First-principles data

[r2SCAN-L] ordered PbGe0.5Sn0.5 [P3m1], -2.4% biaxial strain in (0001), no Poisson relaxation: density of states within about 0.2 eV of the Fermi level = 0.157 states/eV per atom
[r²SCAN] Ga2NAs [R3m], at 3 GPa: lattice constant a = 3.554 Å, lattice constant c = 17.84 Å, density = 5.831 g/cm³, mean distance to the nearest neighbour = 2.076 Å, shortest distance from As to its first shell of neighbours = 2.316 Å, longest distance from As to its first shell of neighbours = 2.417 Å
[optB88-vdW] Ti3MgC [Pm-3m]: calculated band gap = 0.00 eV
[r²SCAN] intermetallic VNb2Mn3 [P4/mmm]: volume = 13.4 Å³/atom
[HSE06] Y2Pt3Si [R-3m]: calculated band gap = 0.00 eV
[r²SCAN] AgMgBi [C2/m] (remark: without LO-TO splitting): highest zone-center phonon = 235 cm-1
[HSE06] Hf4Ge4Se3S [I4mm]: energy of mixing from HfGeSe and HfGeS in the P4/nmm structure = 9.463 meV/atom
[r2SCAN+D4] H5NCl2 [Imm2] (remark: doubtful): hole mass (harmonic mean over directions) = 4.013 m_e
[GW (G₀W₀@PBE)] LiPN2 [I-42d]: calculated band gap = 5.33 eV
[r²SCAN] SrNiSeO6 [P312], with the lattice vectors of SrNiTeO6 (remark: without LO-TO splitting): highest zone-center phonon = 687 cm-1
[PBEsol] NaCu3S2 [P-3m1] (remark: doubtful): mean electronic relative permittivity = 7.195, long-wavelength refractive index (mean over directions) = 2.682
[r2SCAN+D4] Ga3AlN3Sb [Cm], -1.2% equibiaxial strain in (001): density of states within about 0.2 eV of the Fermi level = 0.034 states/eV per atom, energy relative to the unstrained cell = 2.340 meV/atom, mean in-plane stress, positive in tension = -2.198 GPa
[r²SCAN] Mg7S3Te4 [Imm2]: density = 3.236 g/cm³, mean distance to the nearest neighbour = 2.590 Å, lattice constant a = 4.321 Å, lattice constant b = 30.96 Å, lattice constant c = 5.957 Å, mean distance from the Mg site to its 4 nearest neighbours = 2.655 Å
[rVV10] intermetallic Cu7Sn [Fm-3m]: formation energy = 0.06 eV/atom
[PBEsol] Y2AlN3 [Immm]: highest zone-centre vibration of the computed cell = 623.7 cm⁻¹
[BEEF-vdW] In2ZnSiTe4 [I-42m]: volume = 32.3 Å³/atom
[SevenNet-0 (machine-learned potential)] intermetallic ZrCuAl [P-6m2] (remark: doubtful): elastic constant C44 = 44.90 GPa, highest zone-centre vibration of the computed cell = 286.9 cm⁻¹, Poisson's ratio (Hill average) = 0.357, longitudinal speed of sound in a polycrystal = 5.256 km/s, transverse speed of sound in a polycrystal = 2.479 km/s, elastic Debye temperature = 323.0 K
[r2SCAN-L] ZrNbAlC (zirconium niobium aluminum carbide) [P6_3mc]: volume = 15.8 Å³/atom
[r2SCAN+D3(BJ)] GeSbSe3 [R-3]: volume = 26.8 Å³/atom
[PET-MAD-S 1.6 (machine-learned potential)] Zn2SnSiSb2P2 [P1]: shear modulus (Hill average) = 35.25 GPa, Young's modulus (Hill average) = 88.39 GPa, highest zone-centre vibration of the computed cell = 421.8 cm⁻¹, energy of mixing from Zn2SnSiP4 and Zn2SnSiSb4 in the I-4 structure = 37.30 meV/atom, Poisson's ratio (Hill average) = 0.254, longitudinal speed of sound in a polycrystal = 4.665 km/s
[PET-OMAD-S (machine-learned potential)] Sc4AsSb2Bi [P2/m], -1.2% equibiaxial strain in (001): volume = 23.4 Å³/atom
[MACE-MPA-0 (machine-learned potential)] intermetallic NiAgCu2 [I-4m2]: bulk modulus = 131 GPa
[PBEsol] intermetallic Ir3ZnGa2 [P4/mmm]: bulk modulus = 244 GPa
[OFR2] Be3CdZn2Te6 [P3m1]: electron effective mass = 0.34 m_e
[r²SCAN] ScBi3As4O16 [P2] (remark: doubtful: two programs disagree under PBEsol): electron effective mass = 1.13 m_e
[r²SCAN] NaLi3Be2TeS3 [Cm] (remark: doubtful: the cell and its end members may not have kept one structure): energy of mixing from NaLi3Be2S4 and NaLi3Be2Te4 in the Cm structure = 17.29 meV/atom
[PBEsol] Ac2SeSBr2 [P-4m2], +0.5% equibiaxial strain in (001): volume = 32.1 Å³/atom
[r²SCAN] CaGa2TiO6 (calcium gallium titanium oxide) [R3]: lowest optical phonon at the zone centre (negative if imaginary) = 150.1 cm⁻¹, mean electronic relative permittivity = 4.500, long-wavelength refractive index (mean over directions) = 2.121, birefringence (extraordinary less ordinary index) = -0.077
[r2SCAN+SOC] Nb3Rh [Pm-3n]: volume = 17.1 Å³/atom [measured: volume 16.73 Å³/atom (diffraction)]
[r²SCAN] intermetallic Cr2FeAl [Pmmm] (remark: doubtful: it relaxed to a cell whose proportions differ from the given one's by over 8%): density of states within about 0.2 eV of the Fermi level = 0.503 states/eV per atom, mean Fermi velocity = 3.389 10⁵ m/s, spin polarisation near the Fermi level = -37.37 %, largest spin moment on one atom = 2.937 μB
[LDA] intermetallic Zr2Ir3In2 [R-3m]: density of states within about 0.2 eV of the Fermi level = 0.337 states/eV per atom
[PBEsol] intermetallic Hf2FeZn3 [R-3m]: transverse speed of sound in a polycrystal = 2.579 km/s, elastic Debye temperature = 345.8 K